Calculated properties

Crystal	Space group	Case	Theory	Remark	Result	expt.
rubidium chromium sulfide RbCrS2	C2/c, #15	-	r2SCAN meta-GGA	-	enthalpy of formation -1.11 eV/atom	-
iron cobalt silicide Fe3Co4Si	I4_1/amd, #141	-	GGA-PBEsol	-	enthalpy of formation -0.21 eV/atom	-
AgZnIn2 intermetallic	R-3m, #166	-2.4% equibiaxial strain in (0001)	PET-OMAD-S (machine-learned potential)	-	mean atomic volume 19.5 Å3/atom	-
Co2Pt intermetallic	P-3m1, #164	-	DFT-LDA	-	theoretical bandgap energy 0.00 eV	-
FeCo2Sn intermetallic	P4/mmm, #123	+0.8% equibiaxial strain in (001)	optPBE-vdW	-	mean atomic volume 13.7 Å3/atom	-
ordered CdS0.75Se0.25	P3m1, #156	-	GGA-PBEsol	-	theoretical bandgap energy 0.72 eV	-
lead tin telluride PbSnTe2	P4/mmm, #123	-0.75% equibiaxial strain in (001)	r2SCAN meta-GGA	-	E_strain 1.599 meV/atom; average in-plane stress (tensile positive) -1.011 GPa	-
Ru5Pt4 intermetallic	I4/mmm, #139	-	rev-vdW-DF2	-	mean atomic volume 14.4 Å3/atom	-
Mo2Cu3 intermetallic	P4/nmm, #129	-	MS-PBEl	doubtful	optical reflectivity at a wavelength of 589 nm 57.45 %; RI at 589 nm 3.214; extinction coefficient k at 589 nm 3.530; extinction coefficient k at 193 nm 2.393	-
FeTa2O6	P42/mnm	-	r2SCAN meta-GGA	-	mean atomic volume 11.6 Å3/atom	volume 11.52 Å³/atom (diffraction)
lithium ytterbium oxide (LiYbO2)	I4_1/amd, #141	-	GGA-PBEsol	-	mean atomic volume 11.7 Å3/atom	-
n = 3 Ruddlesden–Popper Sr4Ti3O10	-	-	vdW-DF-C09	-	theoretical min. direct gap 2.200 eV	-
indium monosulfide (InS)	Pnnm, #58	-	HSE06 hybrid DFT	-	theoretical bandgap energy 2.11 eV	band gap 2.07 eV (β, orthorhombic, indirect)
KLiNb2S6	R3	+1% biaxial strain in the (10-10) plane	r2SCAN meta-GGA	-	mean atomic volume 26.3 Å3/atom	-
Cu4P3S4	P-1, #2	-	LAK	doubtful: it includes the strain energy of another functional's geometry	enthalpy of formation -0.33 eV/atom	-
lanthanum palladium platinum silicide La4PdPt3Si4	P1, #1	ordered C2 structure	GGA-PBEsol	-	mean atomic volume 21.6 Å3/atom	-